Computed values

When the (001) surface of HfGeO4 (I41/a) (7.9 Å film) is calculated with PBE0@PBE, the ionization energy is 9.19 eV.
We ran PBE0@PBE on the (100) surface plane of monoclinic gallium aluminum arsenide (GaAlAs2) (#5) (20.3 Å film) and found that its ionization energy is 5.86 eV.
When the (11-20) surface plane of rhombohedral gallium aluminum nitride (GaAlN2) (#160) (6.3 Å film) is calculated with DFT-LDA, the ionization energy is 5.98 eV.
When the (100) surface plane of tetragonal HfO2 (7.1 Å film) is calculated with HSE06@PBE, the ionization energy is 6.88 eV.
We ran hybrid DFT (HSE06) on the (010) surface plane of orthorhombic scandium indium nitride (Sc2InN3) (#71) (4.6 Å film) and found that its ionization energy is 4.53 eV.
We ran HSE06@PBE on a sheet of WSTe (R3m) (2 layers) (remark: doubtful) and found that its ionization energy is 3.33 eV.
We ran WC on the (100) surface of TiCrO4 (Pmn21) (7.3 Å film) and found that its ionization energy is 5.28 eV.
When a two-dimensional crystal of orthorhombic GeSe (3 layers) is calculated with DFT-LDA, the ionization energy is 4.76 eV. When GeSe (orthorhombic layered, Pnma) is measured, the ionisation energy is 5.48 eV (XPS).
When a sheet of SnZnSe2 (R3m) (2 layers) is calculated with PBE+D3(BJ) (remark: doubtful), the ionization energy is 6.15 eV.
We ran HSE06@PBE on a sheet of WSSe (R3m) (2 layers) (remark: doubtful) and found that its ionization energy is 4.53 eV.
When the (100) surface plane of orthorhombic tantalum oxide (Ta2O5) (#65) (9.7 Å film) is calculated with HSE06@PBE, the ionization energy is 7.34 eV.
We ran rev-vdW-DF2 on a sheet of GeBiSbSe4 (R3m) (1 layer) (remark: doubtful) and found that its ionization energy is 5.88 eV.
We ran DFT-LDA on a sheet of NiBr2 (R-3m) (1 layer) and found that its ionization energy is 5.99 eV.
We ran rSCAN on the (110) surface of zinc-blende GaP (F-43m) (9.7 Å film) and found that its ionization energy is 5.67 eV. As measured, the (110) surface of GaP (F-43m) has an ionisation energy of 6.01 eV ((110) face).
We ran HSE06@PBE on the (11-20) surface of Zn2SSe (P3m1) (5.8 Å film) and found that its ionization energy is 6.77 eV.
We ran DFT (PBEsol) on the (010) surface of cotunnite-type CaH2 (Pnma) (3.6 Å film) and found that its ionization energy is 5.45 eV.
When the (100) surface of HfTiO4 (Pmn21) (7.8 Å film) is calculated with PBEsol+U, the ionization energy is 7.29 eV.
We ran DFT-LDA on the (010) surface of Si2CGe (Cm) (6.8 Å film) and found that its ionization energy is 5.21 eV.
When a sheet of GeP (C2/m) (2 layers) is calculated with r2SCAN+rVV10, the ionization energy is 5.10 eV.
We ran PBE0@PBE on the (0001) surface plane of phenacite-type Ge3N4 (4.6 Å film) and found that its ionization energy is 7.29 eV.
When the (11-20) surface of GaAl2PAs2 (P3m1) (5.9 Å film) is calculated with DFT (PBEsol), the ionization energy is 5.37 eV.
When the (010) surface plane of orthorhombic AlGaPAs (#26) (13.6 Å film) is calculated with MS2, the ionization energy is 5.41 eV.
We ran DFT (PBEsol) on the (010) surface of MgZnO2 (Cm) (4.9 Å film) and found that its ionization energy is 5.65 eV.
We ran LAK on a two-dimensional crystal of rhombohedral CdPSe3 (#148) (1 layer) and found that its ionization energy is 6.03 eV.